Computed values

Ruddlesden-Popper SnBa2O4 (I4/mmm) by HSE06 -> theoretical band gap 4.5 eV
MgCa4O5 (C2/m) by DD-RSH-CAM -> theoretical band gap 7.4 eV
BiGa8As7 (F-43m) by HSE06 with spin-orbit coupling -> theoretical band gap 0.3 eV
hexagonal GaPtMn by r²SCAN -> theoretical band gap 0.0 eV
CuDy2Ge4O12 (P-1) by HSE06 (remark: 4f levels left out) -> theoretical band gap 4.3 eV
InCo2Pr (Pmma) by r²SCAN (remark: 4f levels left out) -> theoretical band gap 0.0 eV
PbY2F8 (C2/m) by HSE06 -> theoretical band gap 7.3 eV
Sr4Bi2O (I4mm) by r2SCAN0 -> theoretical band gap 2.3 eV
Ca2H3I (P-3m1) by r2SCAN+rVV10 -> theoretical band gap 1.9 eV
Ca3SbBO3 (P63/mmc) by r²SCAN -> theoretical band gap 2.5 eV
KYC2O6 (C2/c) by HSE06 -> theoretical band gap 6.2 eV
triclinic WCuO4 by r²SCAN -> theoretical band gap 1.3 eV; vs experiment: band gap 2.3 eV (triclinic, wolframite-related, 300 K, optical absorption)
ordered CdTe0.5Se0.25S0.25 (I-42m) by HSE06 -> theoretical band gap 1.3 eV
SnNiSb2 (Immm) by HSE06 -> theoretical band gap 0.0 eV
CsK2Ag3As2 (R-3m) by HSE06 with spin-orbit coupling -> theoretical band gap 1.6 eV
MgNa4Si2Se6 (C2) by HSE06 -> theoretical band gap 3.8 eV; vs experiment: band gap 2.85 eV (monoclinic)
VIn3O6 (R-3) by r2SCANh -> theoretical band gap 1.2 eV
ordered Cd0.5Zn0.5Te (P-4m2) by r2SCAN+rVV10 -> theoretical band gap 1.4 eV
LiSrAs (Pnma) by r²SCAN -> theoretical band gap 1.5 eV
LiIO3 (Pna21) by r²SCAN -> theoretical band gap 4.3 eV; vs experiment: LiIO3 (P63): band gap 4.0 eV (298 K)
Cs2Na4Zn2O5 (P42/mnm) by HSE06 -> theoretical band gap 3.0 eV
SbSiSe (C2/m) by HSE06 -> theoretical band gap 1.1 eV
Cs2Ca3I8 (P-1), no spin by r2SCAN+rVV10 -> theoretical band gap 4.4 eV
elpasolite InKRb2F6 by HSE06 -> theoretical band gap 7.5 eV
AgNa2P (Cmcm) by HSE06 -> theoretical band gap 1.3 eV
V3CaO8 (C2/m) by r2SCAN+U -> theoretical band gap 0.9 eV
ScBO3 (Cmcm) by HSE06 -> theoretical band gap 5.9 eV
ScYSi2O7 (P2/c) by HSE06 -> theoretical band gap 6.6 eV
Co4Zr4Si7 (I4/mmm) by r²SCAN -> theoretical band gap 0.0 eV
ordered Cd0.2Zn0.8Se (I-4m2) by HSE06+D3 -> theoretical band gap 2.2 eV; vs experiment: Cd0.2Zn0.8Se (alloy, zincblende, F-43m): band gap 2.37 eV (film, 300 K, spectroscopic ellipsometry)
orthorhombic Sr2Si (Pnma) by G0W0 with spin-orbit coupling -> theoretical band gap 0.9 eV
NiCo2Ta (R-3m) by r²SCAN -> theoretical band gap 0.0 eV